Formula, Symmetry, Case, Theory, Remark, Result, expt.
L12 AuAg3, -, -, PBEsol, -, DOS within ~0.2 eV of E_F 0.262 states/eV per atom; Voigt–Reuss–Hill shear modulus 35.66 GPa; Young's modulus E in the Hill approximation 98.21 GPa; elastic stiffness constant C11 159.3 GPa; elastic stiffness constant C12 120.0 GPa; elastic stiffness constant C44 53.19 GPa, -
GaAl2, P-3m1, -, PBE, -, theoretical E_gap 0.00 eV, -
Mg2FeClBr5, P3m1, -, rev-vdW-DF2+U, -, DOS within ~0.2 eV of E_F 0.297 states/eV per atom; spin polarisation near the Fermi level -100 %; highest spin moment of any atom 3.672 μ_B, -
SrSn2As2, R-3m, "+1.6% biaxial strain in the (0001) plane, other dimensions held", HSE06+D3(BJ), "doubtful: the step to a band edge, which was taken from another method's bands, may not hold here", theoretical E_gap 0.00 eV, -
NiAs-type TiS, -, -, LDA, -, DOS within ~0.2 eV of E_F 0.574 states/eV per atom; Fermi-surface average of v_F 2.858 10⁵ m/s, -
Zn6GaAl3O12, Cm, +2% uniaxial strain along [001], PBE, -, longest Al bond length in the first coordination shell 2.103 Å; average strain perpendicular to the loading direction -0.725 %, -
CoNi3Si8, Cmmm, "+4.5% uniaxial strain along [010], other dimensions held", PBEsol, -, average distance from each atom to its closest neighbor 2.334 Å; shortest center-to-vertex distance in the Co coordination polyhedron 2.321 Å; longest Co bond length in the first coordination shell 2.331 Å, -
WReSe2Te2, P-6m2, -, PBE, -, DOS within ~0.2 eV of E_F 0.473 states/eV per atom, -
Rh5PtB6, R32, -0.5% biaxial strain in the (0001) plane, r2SCAN, doubtful, DOS within ~0.4 eV of E_F 0.221 states/eV per atom, -
Sc5InN6, Cmmm, +0.75% biaxial strain in the (100) plane, PBE, -, atomic volume 11.9 A^3/atom, -
HgZn5Te6, Cm, -, SCAN, -, theoretical E_gap 1.01 eV, -
MgZn4S5, R3m, -, SevenNet-0 (machine-learned potential), -, Voigt–Reuss–Hill shear modulus 28.24 GPa; Young's modulus E in the Hill approximation 74.25 GPa; elastic stiffness constant C11 108.2 GPa; elastic stiffness constant C12 51.24 GPa; elastic stiffness constant C13 41.41 GPa; elastic stiffness constant C33 116.4 GPa, -
L10 PdFe, P4/mmm, -, PET-OMat-S (machine-learned potential), -, enthalpy of formation -0.06 eV atom⁻¹, -
calcite-type VBO3, R-3c, no spin, optB86b-vdW, doubtful: it includes the strain energy of another functional's geometry, energy relative to the ferromagnetically initialized configuration 719.5 meV per V atom, -
rhombohedral LiNbO3, R3c, -2% uniaxial strain along [1-100], MACE-MPA-0+D3(BJ) (machine-learned potential), -, atomic volume 10.7 A^3/atom, unstrained LiNbO3 (R3c): volume 10.62 Å³/atom (diffraction)
TiSiC2, P63mc, -, PET-OMat-S (machine-learned potential), -, Voigt–Reuss–Hill shear modulus 75.11 GPa; Young's modulus E in the Hill approximation 196.8 GPa; elastic stiffness constant C11 316.8 GPa; elastic stiffness constant C12 109.7 GPa; elastic stiffness constant C13 90.19 GPa; elastic stiffness constant C33 343.9 GPa, -
Zn6Te5O, P31m, -, MACE-MPA-0 (machine-learned potential), -, enthalpy of formation -0.61 eV atom⁻¹, -
FeCo6Pt, P4/mmm, -0.75% biaxial strain in the (110) plane, PBEsol, -, lattice parameter a 3.557 Å; unit-cell edge length c 7.055 Å; density 11.24 g/cm3; average distance from each atom to its closest neighbor 2.472 Å; shortest center-to-vertex distance in the Pt coordination polyhedron 2.499 Å; longest Pt bond length in the first coordination shell 2.547 Å, -
monoclinic NaOH, -, +2.25% biaxial strain in the (010) plane, GW (G0W0@PBE), -, theoretical smallest direct gap 5.714 eV, -
BaPbHf2O6, P4/mmm, -, PBE, -, lattice parameter a 4.174 Å; unit-cell edge length c 8.343 Å; density 9.112 g/cm3; average distance from each atom to its closest neighbor 2.255 Å, -
InGaN2, P3m1, "+1.5% uniaxial strain along [1-100], other dimensions held", PET-MAD-S 1.6 (machine-learned potential), without LO-TO splitting, highest phonon wavenumber at q = 0 (without LO–TO splitting) 649 cm^-1, -
Cu3Au-type Pt3In, -, -, SevenNet-l3i5 (machine-learned potential), -, v_L (polycrystal) 3.875 km/s; polycrystalline transverse sound velocity 1.696 km/s; Debye temperature from elastic constants 223.3 K, "Debye temperature 272 K (Cu3Au type, calorimetric, extrapolated to 0 K)"
TiSn2N4, I-42d, -, PET-MAD-S 1.6 (machine-learned potential), -, incompressibility 141 GPa, -
AlAs, P63mc, on the lattice of AlP, PBEsol, -, theoretical smallest direct gap 2.065 eV, "unstrained AlAs (zincblende, F-43m): smallest direct gap 2.95 eV (300 K)"